First-principles data

PdSi2 (space group Fm-3m) | PET-OMat-S (machine-learned potential) | atomic volume 16.3 Å3/atom
sodium lutetium sulfide (NaLuS2) (space group R-3m), +1.5% biaxial strain in the (0001) plane | rev-vdW-DF2 | atomic volume 21.9 Å3/atom [measured: unstrained NaLuS2 (R-3m): volume 21.49 Å³/atom (293 K, diffraction)]
Ca3GaO (space group Pm-3m), -1.6% biaxial strain in the (001) plane | HSEsol (remark: doubtful: the k-mesh, or the interpolation on it, may be too coarse) | atomic volume 20.9 Å3/atom
Ba4SSe3 (space group Cmmm), +2.4% biaxial strain in the (100) plane | r2SCAN+SOC | atomic volume 36.9 Å3/atom
LaY2In3 (space group P4/mmm) | WC | atomic volume 26.9 Å3/atom
InNH2 (space group R3m) | PBEsol+D3 | atomic volume 12.3 Å3/atom
KAsTe2 (space group R3m) | PBEsol | atomic volume 31.4 Å3/atom
dichromium boride (Cr2B) (space group I4/mcm) | rMS-RPBEl | atomic volume 9.2 Å3/atom [measured: volume 9.67 Å³/atom (diffraction)]
TiAg (space group Pm-3m) | SevenNet-0 (machine-learned potential) | atomic volume 17.8 Å3/atom [measured: TiAg (P4/mmm): volume 17.17 Å³/atom (diffraction)]
WC-type ZrS (space group P-6m2) | PET-OMAD-S (machine-learned potential) | atomic volume 17.3 Å3/atom [measured: ZrS (P4/nmm): volume 19.88 Å³/atom (diffraction)]
TaVCN (space group P-3m1) | LDA | atomic volume 9.8 Å3/atom
Cd2Ag3 (space group Immm), -1.5% uniaxial strain along [001] | r2SCAN | atomic volume 18.3 Å3/atom
rock-salt calcia | N12 | atomic volume 13.4 Å3/atom [measured: volume 13.92 Å³/atom (298 K, diffraction)]
SrYZn4 (space group Immm) | MACE-MPA-0 (machine-learned potential) | atomic volume 22.7 Å3/atom
NaBC (space group P63/mmc) | AM05 | atomic volume 9.6 Å3/atom
BeHg4S5 (space group I-4) | PBEsol | atomic volume 22.5 Å3/atom
MgLu2O4 (space group Cmce) | SevenNet-0 (machine-learned potential) | atomic volume 12.3 Å3/atom
Ga3NP2 (space group P6_3mc) | PBEsol | atomic volume 17.1 Å3/atom
Ga4AlP4As (space group Imm2), -0.8% biaxial strain in the (010) plane | PBEsol | atomic volume 20.4 Å3/atom
Pt3Se6S2 (space group P1) | r2SCAN | atomic volume 20.2 Å3/atom
ordered Zr0.5Ti0.5Al (space group P4/mmm) | PBEsol | atomic volume 17.3 Å3/atom
Ba2Sc2AsP (space group Imma) | HSE03 | atomic volume 32.9 Å3/atom
ordered Si0.3Ge0.7 (space group R3m) | AM05 | atomic volume 22.2 Å3/atom
TiCuZn (space group P4mm) | r2SCAN+rVV10 | atomic volume 13.8 Å3/atom